Computed values

According to PET-OMat-S (machine-learned potential), Chevrel-phase PbMo6S8 has a volume of 19.3 Å³/atom. Experimentally, it has a volume of 18.63 Å³/atom (diffraction). According to GGA-PBEsol, Sb3Te4 [P63/m] has a volume of 31.8 Å³/atom. According to GGA-PBE, Si3CSn2 [P3m1] (8 GPa) has a volume of 17.3 Å³/atom. At the GGA-PBEsol level, Sn3Ag12Sb [Pmm2] ([100] axis strained uniaxially by +1%) shows a volume of 18.3 Å³/atom. At the GGA-PBE level, NbGaNa8O8 [C2/m] shows a volume of 15.7 Å³/atom. According to PET-OMat-S (machine-learned potential), In6Au3Cu2Co [P2/m] has a volume of 21.1 Å³/atom. According to SevenNet-0 (machine-learned potential), NiCo4Si10 [R-3m] ((0001) in-plane biaxial strain of +1%) has a volume of 13.0 Å³/atom. At the GGA-PBE level, Zr3GeO8 [I-42m] shows a volume of 11.2 Å³/atom. As measured, Zr3GeO8 (I-42m) has a volume of 10.91 Å³/atom (diffraction). According to r²SCAN+D3(BJ), BiKO2 [R-3m] (2.5 GPa) has a volume of 16.6 Å³/atom. Experimentally, BiKO2 (C2/c) at ambient pressure has a volume of 18.92 Å³/atom (diffraction). At the SevenNet-l3i5 (machine-learned potential) level, Mo5W2 [C2/m] ([001] axis strained uniaxially by -1.5%) shows a volume of 16.0 Å³/atom. At the optB88-vdW level, SrSnBr4 [P4/nmm] (at 2 GPa) shows a volume of 28.6 Å³/atom. At the PBE+D4 level, zinc-blende InP [F-43m] (-2% biaxial strain in the (001) plane) shows a volume of 25.1 Å³/atom. In the lab, unstrained InP (F-43m) shows a volume of 25.27 Å³/atom (diffraction).